Simulation summary

With r2SCAN-L, we obtain for Sc3Ni2Zn [P4/mmm] a volume of 16.6 Å³/atom.
With PBEsol, we obtain for monoclinic Cu2HgSiSeS2Te [Cm, No. 8] (uniaxial [001] strain of +3%) a volume of 21.8 Å³/atom.
With SevenNet-l3i5 (machine-learned potential), we obtain for triclinic PbCd3Se2S2 [P1, No. 1] (P1 site ordering, fraction of unlike pairs = 68%) a volume of 29.2 Å³/atom.
Calculations on Dy2FeRu3Si4 [C222] with MACE-MPA-0 (machine-learned potential) yield a volume of 16.4 Å³/atom.
Calculations on rhombohedral BaAl2SnO6 [R-3, No. 148] with r2SCAN yield a volume of 14.2 Å³/atom.
Calculations on tetragonal BaV2SnO6 [P4/mmm, No. 123] with SevenNet-0 (machine-learned potential) yield a volume of 12.4 Å³/atom.
With SevenNet-0 (machine-learned potential), we obtain for tetragonal NdSCl [P4/nmm, No. 129] a volume of 22.7 Å³/atom.
With r2SCAN, we obtain for orthorhombic Ba4YSbS8 [Cmmm, No. 65] a volume of 28.8 Å³/atom.
Calculations on Ba2CdF6 [I4/mmm] with PBEsol yield a volume of 16.3 Å³/atom.
With r2SCAN, we obtain for monoclinic In2Al6AsPSb6 [Cm, No. 8] ((001) biaxial strain, ε = -3%) a volume of 27.5 Å³/atom.
Calculations on Cr2Fe5Ni [I4/mmm] with r2SCAN+rVV10 (remark: doubtful) yield a volume of 11.6 Å³/atom.
With r2SCAN, we obtain for Hf2N2Se [P63/mmc] (+0.8% biaxial strain in the (0001) plane) a volume of 15.0 Å³/atom.
Calculations on cubic Sr3SnS [Pm-3m, No. 221] with HSE06 yield a volume of 35.9 Å³/atom.
With r2SCAN, we obtain for Nb3Al2 [P4/mbm] (at 20 GPa) a volume of 15.5 Å³/atom.
Calculations on tetragonal Mo2Ni [I4/mcm, No. 140] ((001) biaxial strain, ε = +1.6%) with SOGGA yield a volume of 13.8 Å³/atom.
Calculations on monoclinic BaSiN2O8 [C2/m, No. 12] with SevenNet-0 (machine-learned potential) yield a volume of 11.5 Å³/atom.
With PET-MAD-S 1.6 (machine-learned potential), we obtain for monoclinic Mg3CdZn2Se6 [Cm, No. 8] a volume of 25.5 Å³/atom.
Calculations on WFeB2 [Pnma] (+1% uniaxial strain along [001]) with PBEsol yield a volume of 9.1 Å³/atom.
Calculations on trigonal Ca2SnTe3 [P-3m1, No. 164] with PBEsol yield a volume of 31.5 Å³/atom.
Calculations on Ag2CdSnTeS2Se [Cm] with PET-MAD-S 1.6+D3(BJ) (machine-learned potential) yield a volume of 26.8 Å³/atom.
With PET-OMat-S (machine-learned potential), we obtain for Cs3RbRhO4 [Cm] a volume of 24.9 Å³/atom.
With PET-OMat-S (machine-learned potential), we obtain for NbCrW [P-4m2] a volume of 15.9 Å³/atom.
With PBEsol, we obtain for tetragonal Hf5AlRh4 [P4/mmm, No. 123] (under 3 GPa pressure) a volume of 16.8 Å³/atom.
Calculations on monoclinic HfZrTi2Ni4Si4 [Cm, No. 8] (uniaxial [100] strain of +1.6%) with PBEsol yield a volume of 14.3 Å³/atom.
Calculations on hexagonal ZrPo [P6_3/mmc, No. 194] with PET-MAD-S 1.6 (machine-learned potential) yield a volume of 25.9 Å³/atom. When it is measured, the volume is 24.30 Å³/atom (diffraction).
With PBEsol, we obtain for RbFeCl3 [Pm-3m] (+0.75% uniaxial strain along [001]) a volume of 23.0 Å³/atom.
Calculations on tetragonal MgLi2SnS4 [I-42m, No. 121] with r2SCAN yield a volume of 22.0 Å³/atom.
With N12, we obtain for cubic Rh7Al [Fm-3m, No. 225] a volume of 13.6 Å³/atom.
Calculations on hexagonal Au5Ag [P-62m, No. 189] with LDA yield a volume of 16.8 Å³/atom.
With PET-OMat-S (machine-learned potential), we obtain for monoclinic TaNb4Ru5 [P2/m, No. 10] (under 7.5 GPa pressure) a volume of 15.6 Å³/atom.
Calculations on Au8Ag [I4/mmm] (+1% uniaxial strain along [110]) with PET-OMat-S (machine-learned potential) yield a volume of 18.1 Å³/atom.
Calculations on trigonal CsAgRuCl6 [P312, No. 149] with r2SCAN yield a volume of 32.6 Å³/atom.